Calculated properties

formula; symmetry; theory; volume [Å³/atom]; experiment
sodium cerium chloride Na2Ce2Cl7; Imm2; r2SCAN+U; 25; -
rubidium indium iodide RbInI2; R-3m; r2SCAN+rVV10; 45; -
ScCoIr2Ga4; R-3m; r2SCAN meta-GGA; 15; -
lithium yttrium neptunium oxide Li2YNpO6; R-3; r2SCAN meta-GGA; 13; -
MoPt6In intermetallic; P4/mmm; r2SCAN meta-GGA; 16; -
calcium palladium copper germanide Ca2PdCu4Ge3; P-4m2; r2SCAN meta-GGA; 17; -
mercury aluminum telluride HgAlTe2; I4/mcm; r2SCAN+rVV10; 30; -
Ni3CuAl2 intermetallic; Cmmm; r2SCAN meta-GGA; 11; -
ScPt; Pnma; r2SCAN meta-GGA; 19; ScPt (Pm-3m): volume = 17.48 Å³/atom (diffraction)
lithium nickel palladium oxide Li2Ni2PdO6; C2/m; r2SCAN+U; 10; -
yttrium gallium carbide Y4Ga2C; I4/mmm; r2SCAN meta-GGA; 24; -
NbMo2Fe9 intermetallic; R-3m; r2SCAN meta-GGA; 13; -
Y2CoSi3; P6/mmm; r2SCAN meta-GGA; 18; -
MnPt4 intermetallic; C2/m; r2SCAN meta-GGA; 15; -
Y2PdCu3 intermetallic; Pmm2; r2SCAN meta-GGA; 19; -
Ag2AuIn; F-43m; r2SCAN meta-GGA; 18; -